Calculated properties

formula, symmetry, system, observed, theory, remark, result
NiIrScMg, "F-43m, no. 216", -, -, r2SCAN meta-GGA, -, heat of formation -0.61 eV per atom
ordered Zn0.2Hg0.8S0.2Te0.8, "Imm2, no. 44", -, -, r²SCANh, -, theoretical direct band gap 0.187 eV
WO3 (tungsten trioxide), "Pbcm, no. 57", -0.75% uniaxial strain along [100], WO3 (P21/c): band gap 2.8 eV (n-type), WC, -, theoretical band gap 0.97 eV
In4YLa3S12, "Pm, no. 6", -, -, vdW-DF2, doubtful: it includes the strain energy of another functional's geometry, heat of formation -1.50 eV per atom
Zn2RuLu, "I4/mmm, no. 139", -, -, r2SCAN meta-GGA, -, heat of formation -0.36 eV per atom
TiMg2GeO6, "C2/m, no. 12", on the lattice of Mg2SiGeO6, -, HSE06 hybrid DFT, -, theoretical direct band gap 3.852 eV
Sc2CSe, "P6_3/mmc, no. 194", -, -, DFT (PBEsol), -, volume 15.9 A^3/atom
Ta2O5 (tantalum pentoxide), "Pmmn, no. 59", -, "Ta2O5 (Amm2): band gap 4.0 eV (powder, diffuse reflectance)", vdW-DF-cx, -, theoretical direct band gap 2.959 eV
GaAgSc, "P-6m2, no. 187", -, -, DFT (PBEsol), -, Debye temperature from elastic wave velocities 345.3 K
Al2BaSiSe6, "P1, no. 1", +1.2% biaxial strain in the (010) plane, -, SCAN, -, theoretical band gap 2.95 eV
Sn6Se5Te, C2/m, -, -, PET-OMAD-S (machine-learned potential), -, G_VRH 22.18 GPa; Young's modulus E in the Hill approximation 57.88 GPa; Poisson's ratio νH in the Hill approximation 0.305; longitudinal sound velocity vl (polycrystalline) 3.540 km s⁻¹; transverse sound velocity vt of the polycrystalline aggregate 1.875 km s⁻¹; Debye temperature from elastic wave velocities 207.8 K
CaRb2Cl2Br2, "I4/mmm, no. 139", -, -, HSE06 hybrid DFT, -, theoretical band gap 5.65 eV